Formula, Symmetry, Case, Theory, Cell volume per atom [Å³ per atom], experimental value
B2 PtAl, Pm3̄m, -, PBEsol, 14.3, -
LiCrS₂, C2/m, -, SevenNet-l3i5 (machine-learned potential), 15.9, LiCrS2 (P-3m1): volume 15.57 Å³/atom (diffraction)
Ga₃NPAs, P3m1, -, PET-OMat-S (machine-learned potential), 18.6, -
β-tungsten disilicide, -, -4.5% biaxial strain in the (0001) plane, MACE-MPA-0+D3(BJ) (machine-learned potential), 12.5, unstrained WSi2 (I4/mmm): volume 13.48 Å³/atom (diffraction)
β-PbO2, P42/mnm, -, PBE, 14.8, volume 13.88 Å³/atom (diffraction)
SnSi₅C₂Ge₄, Cm, +1.6% uniaxial strain along [100], GFN1-xTB (tight binding), 19.1, -
tetragonal barium titanate, -, -, PBEsol, 12.8, volume 12.86 Å³/atom (diffraction)
Ge₂Sc₂Te₅, P3̄m1, -0.75% uniaxial strain along [0001], rev-vdW-DF2, 28.4, -
CaSi6N8, Imm2, -, PBEsol, 11.8, -
fluorite-type cobalt disilicide, -, at 6 GPa, LDA, 12.0, CoSi2 (Fm-3m) at ambient pressure: volume 12.87 Å³/atom (diffraction)
Hf₂ZrNbO₈, Pmm2, -, SevenNet-l3i5 (machine-learned potential), 11.4, -
HfZrN₂O, Cm, -, PBEsol, 11.8, -
Ba₂CaWS₆, I4/m, +2% biaxial strain in the (100) plane, PBEsol, 24.8, -
KInS₂, R3̄m, -, rSCAN, 23.8, KInS2 (C2/c): volume 27.91 Å³/atom (diffraction)
Ca₂Mg₄AsBi₃, Cm, -1.2% uniaxial strain along [001], PBE, 28.7, -
In₂AlSb₃, P3m1, -2% uniaxial strain along [11-20], PBE, 34.4, -
HfTiNi₂Si₄, Pm, +2% uniaxial strain along [100], MACE-MPA-0 (machine-learned potential), 14.3, -
ZrWSe₄, P2/m, -, r2SCAN+rVV10, 22.6, -
IrNi5Cu2Al8, Cmmm, +2% biaxial strain in the (001) plane, r²SCAN, 12.6, -
AlB₃N₄, Imm2, at 4 GPa, PBE+D3(BJ), 9.0, -
Ge7S3Se4, R3m, R3m order with 29% unlike pairs, MACE-MPA-0 (machine-learned potential), 22.5, -
Zn2C, Fm-3m, -, PBEsol, 11.2, -
ZnGa₆SiN₈, Pm, at 12 GPa, PBEsol, 10.5, -
ScAlN2, C2/m, -, PET-OMat-S (machine-learned potential), 10.1, -